DFT results

crystal; symmetry; system; method; remark; result; experimental value
NaNCO; R3m; at p = 4 GPa; r2SCAN; -; "a 3.378 angstrom; cell length c 15.02 angstrom; mass per unit volume 2.182 g/cm^3; mean nearest-neighbor separation 1.482 angstrom; shortest center-to-vertex distance in the N coordination polyhedron 1.181 angstrom; longest N–X distance (X = first-shell neighbor) 1.181 angstrom"; "NaNCO (F5_1 type, R3m) at ambient pressure: density 1.937 g/cm³; NaNCO (R3m) at ambient pressure: a = 3.576, c = 15.1 Å"
ZrVN2; R-3m; -; LDA; without LO-TO splitting; ω_max(Γ) 592 1/cm; -
B3N2P; I-4m2; -; AM05; doubtful; harmonic average of the effective mass of holes over crystal directions 0.268 m_0; -
Al2CuNi; P4/mmm; -; PBEsol; -; bulk modulus 153 GPa; -
RbN3; P4/mmm; +3% (100) biaxial strain; r2SCAN; -; "strain-induced change in total energy 5.383 meV per atom; average in-plane stress (tensile positive) 1.629 GPa"; -
ZnBa; R-3m; -; PBEsol; -; "a 5.657 angstrom; cell length c 6.897 angstrom; mass per unit volume 5.283 g/cm^3; mean nearest-neighbor separation 3.448 angstrom; mean Zn–neighbor distance (8 nearest neighbors) 3.459 angstrom"; -
Y2B; R-3m; -; PBE; -; "electronic DOS in a window of about ±0.2 eV centered on the Fermi energy 1.903 states/eV per atom; mean magnitude of the group velocity on the Fermi surface 1.626 10⁵ m/s"; -
A15 V3Si; -; at p = 12 GPa; PBE; -; volume per atom 12 Å³ per atom; V3Si (Pm-3n) at ambient pressure: volume 13.03 Å³/atom (diffraction)